First-principles data

| Compound | Space group | Case | Theory | Remark | Result | measured |
|---|---|---|---|---|---|---|
| Ni6SbS2 | I4mm | - | MACE-MPA-0 (machine-learned potential) | - | bulk modulus B 127 GPa | - |
| AlBN2 | Cm | +1.5% uniaxial strain along [010] | DFT (PBEsol) | - | atomic volume 9 Å³ per atom | - |
| rocksalt lead telluride | #225 | - | DFT (PBEsol) | - | theoretical electronic band gap 0.8 eV | band gap = 0.31 eV (cubic, 298 K) |
| InGa2N3 | Cm | -3% uniaxial strain along [010] | PW91 | - | strain energy per atom 7.875 meV atom⁻¹; uniaxial tensile stress (negative in compression) -6.454 GPa | - |
| KAuSeO$_6$ | #149 | at p = 8 GPa | SevenNet-0 (machine-learned potential) | - | atomic volume 14 Å³ per atom | - |
| InP (indium phosphide) | - | - | PET-OMat-S (machine-learned potential) | - | atomic volume 26 Å³ per atom | volume = 25.27 Å³/atom (diffraction) |
| InB$_2$N$_3$ | #42 | - | r²SCAN+rVV10 | - | atomic volume 11 Å³ per atom | - |
| tetrataenite (NiFe) | - | at p = 20 GPa | PW91 | - | atomic volume 10 Å³ per atom | NiFe (P4/mmm) at ambient pressure: volume = 11.49 Å³/atom (diffraction) |
| alpha-ferric oxide | - | - | TPSS | - | net spin moment 0.0 μB/atom | saturation moment per atom = 0.002 μB (α (hematite), in a saturating field, along perpendicular to [111], weak ferromagnetic moment of canted antiferromagnet) |
| InAlB$_2$N$_4$ | #156 | - | SevenNet-0 (machine-learned potential) | without LO-TO splitting | highest Γ-point phonon frequency 1203 1/cm | - |
| antifluorite beryllium carbide | - | - | DFT (PBE) | - | atomic volume 7 Å³ per atom | volume = 6.77 Å³/atom (diffraction) |
| B2 NiTi | #221 | - | DFT (LDA) | - | atomic volume 13 Å³ per atom | NiTi (P21/m): volume = 13.73 Å³/atom (diffraction) |
| RuRh$_2$CoAl$_4$ | #99 | -0.75% (001) biaxial strain | DFT (r2SCAN) | - | electronic density of states near the Fermi level (within about 0.2 eV) 0.261 states/eV per atom; strain energy per atom 1.826 meV atom⁻¹; mean in-plane stress (negative in compression) -3.080 GPa | - |
| Heusler Ni$_2$MnSn | - | -1.6% (111) biaxial strain | BLYP | - | electronic density of states near the Fermi level (within about 0.2 eV) 0.648 states/eV per atom; average Fermi velocity 4.367 10⁵ m/s; spin polarisation near the Fermi level -30.08 %; highest spin magnetic moment among all atomic sites 3.502 Bohr magnetons | - |
| W$_3$MoS$_2$Se$_6$ | #6 | uniaxially strained by +4.5% along [010] | PBE+D3(BJ) | - | atomic volume 20 Å³ per atom | - |
| SnPbZr$_2$O$_6$ | #25 | +1.5% uniaxial deformation along [010], cell otherwise fixed | SevenNet-l3i5 (machine-learned potential) | - | strain energy per atom 2.079 meV atom⁻¹; uniaxial tensile stress (negative in compression) 2.880 GPa | - |